PBEsol0 gives InGaAl2O6 (Cm, No. 8) a calculated widest gap near the Fermi level of 4.537 eV and a calculated gap between filled and empty levels of 4.537 eV.
PBEsol predicts that a neutral native As interstitial in TaSiAs (P4/nmm, No. 129) (24-atom cell) has a largest shift of a host atom of 2.112 Å.
PBEsol predicts that Zr5C2N3 (C2/m, No. 12) has a formation energy of -1.6 eV per atom.
PBE gives the PtPdSi2 (1 0 0) surface (Pmn2_1, No. 31) (3.6 Å film) a mean distance to the nearest neighbour of 2.431 Å, a distance between the film's outermost nuclei of 2.550 Å and a shortest distance between two atoms of 2.431 Å.
When CoFe (Pm-3m) is measured, the volume is 11.66 Å³/atom (diffraction). PBEsol predicts that B2 CoFe has a volume of 11 Å³ per atom.
r2SCAN gives a sheet of GeCr2SiSe6 (R3, No. 146) (1 layer) a largest spin moment on one atom of 3.203 μB.
MACE-MPA-0 (machine-learned potential) predicts that S-site N in CdBe3SSe3 (R3m, No. 160) (1 in 4) has a substitution energy of 1.0 eV.
MACE-MPA-0 (machine-learned potential) predicts that Lu2AlGaO6 (Cm) has a formation energy of -3.1 eV per atom.